compound & space group & case & functional & theoretical smallest direct gap [eV] & experiment \\
\hline
trigonal ZrSn$_{4}$S$_{10}$ & P$\bar{3}$m1, #164 & (0001) biaxial strain, ε = -0.8% & PBE+D3(BJ) & 1.382 & - \\
MgZnO2 & P3m1 & +1.5% shear strain between [1-100] and [11-20] & DFT (LDA) & 1.633 & MgZnO2 (alloy, P63mc): band gap = 4.5 eV (film) \\
CsCl-type CsAu & Pm-3m & +1% uniaxial strain along [110] & PBE+SOC & 1.561 & - \\
tetragonal LaYAl$_{2}$O$_{6}$ & I$\bar{4}$2m, #121 & - & DFT (LDA) & 3.567 & - \\